First-principles data

formula & symmetry & case & method & remark & result & measured \\
\hline
ZrTi$_3$CrC$_5$ & R3m & neutral Zr vacancy, 40-atom cell, from the pure elements & r2SCAN meta-GGA & - & energy of formation 6.70 eV & - \\
HfPd$_3$Al$_2$ & P$\bar{3}$m1 & substitutional In on the Pd site (next to 7 Al, 1 Hf and 6 Pd), 1 in 18 & DFT (PBEsol) & - & substitution energy E$_{sub}$ 2.11 eV & - \\
CV$_2$ & Pbcn & - & r2SCAN meta-GGA & - & a-axis length 4.511 Å; b-axis lattice constant 5.736 Å; unit-cell parameter c 5.004 Å; D$_{calc}$ 5.843 g cm⁻³; average distance from each atom to its closest neighbor 2.001 Å; shortest interatomic distance d$_{min}$ 2.001 Å & a = 4.57, b = 5.742, c = 5.026 Å (diffraction, on the paper's own axes); CV2 (phase not stated): density 5.75 g/cm³ (specific gravity) \\
Fr$_2$MgH$_4$ & I4/mmm & - & r2SCANh & - & calculated maximum gap around the Fermi energy 3.833 eV; calculated E$_{LUMO}$ − E$_{HOMO}$ 3.833 eV & - \\
Cd$_2$SiF$_8$ & C2/m & - & PET-MAD-S 1.6+D3(BJ) (machine-learned potential) & - & formation energy per atom -2.91 eV/atom & - \\
Pd2NiTe6 & P-31m & - & DFT (PBEsol) & - & mean density of states in a window of roughly ±0.4 eV centred on E$_F$ 0.479 states/eV per atom & - \\
Hf$_3$S$_5$Te & P31m & neutral Hf vacancy, 54-atom cell & rVV10 & doubtful: the moment doesn't fit the electron count, so bands are partly filled on this k-mesh & calculated maximum gap around the Fermi energy 0.389 eV; calculated E$_{LUMO}$ − E$_{HOMO}$ 0.000 eV & - \\
La$_5$Pb$_3$Se & P6$_3$/mcm & neutral Pb vacancy, 36-atom cell & optB88-vdW & - & mean density of states in a window of roughly ±0.4 eV centred on E$_F$ 0.862 states/eV per atom & - \\
SrCa$_8$Mg$_4$ & I4/mmm & - & DFT (PBEsol) & - & bulk modulus K 21 GPa & - \\
NiCr2S4 & I41/amd & Cd substituting for Ni, 1 in 4 & HSE06 hybrid DFT & doubtful & total spin magnetic moment of the cell 18 Bohr magnetons; maximum spin magnetic moment on a single atom 2.959 Bohr magnetons & - \\
(100) In$_6$GaBi$_2$ surface & C2/m & 9.2 Å film & HSE06 hybrid DFT & - & mean density of states in a window of roughly ±0.2 eV centred on E$_F$ 0.438 states/eV per atom & - \\
(001) Cs$_2$MoO$_2$S$_2$ surface & C2/c & 13.1 Å film & PET-MAD-S 1.6 (machine-learned potential) & - & surface energy γ 0.14 J m⁻² & - \\